compound & space group & system & functional & volume [Å³ per atom] & experimental value \\
\hline
hexagonal WRuCN & P-6m2 & at 6 gigapascals & PET-OMat-S (machine-learned potential) & 10.1 & - \\
cubic cadmium metatitanate & - & - & SevenNet-0 (machine-learned potential) & 11.7 & volume = 10.55 Å³/atom (diffraction) \\
Ag2SeTe & R-3m & - & GGA-PBE & 22.9 & - \\
trigonal palladium ditelluride (PdTe$_2$) & P-3m1 & at 4 gigapascals & GGA-PBE & 24.4 & PdTe2 (P-3m1) at ambient pressure: volume = 23.90 Å³/atom (113 K, diffraction) \\
CaPbTi2O6 & P4/mmm & at 4 GPa & CHGNet 0.3.0 (machine-learned potential) & 11.9 & - \\
Hf4CN2 & F222 & - & GGA-PBEsol & 13.3 & - \\
monoclinic GeSi$_2$N$_4$ & P2$_1$/m & (010) biaxial strain, ε = -1% & PET-OMat-S (machine-learned potential) & 11.1 & - \\
HfTi3N4 & Cmmm & +1% biaxial strain in the (100) plane & GGA-PBEsol & 10.0 & - \\
tetragonal ordered MgSn$_{0.5}$Si$_{0.5}$As$_2$ & I-4 & - & DFT-LDA & 24.9 & - \\
hexagonal AlTi$_6$SiC$_4$ & P-6m2 & at 4 gigapascals & GGA-PBE & 12.1 & - \\
AgLi3H8N4 & I-4 & -3% biaxial strain in the (001) plane & MACE-MPA-0+D3(BJ) (machine-learned potential) & 8.3 & - \\
trigonal Pb$_2$AlCo$_2$ & P-3m1 & - & DFT-LDA & 18.1 & - \\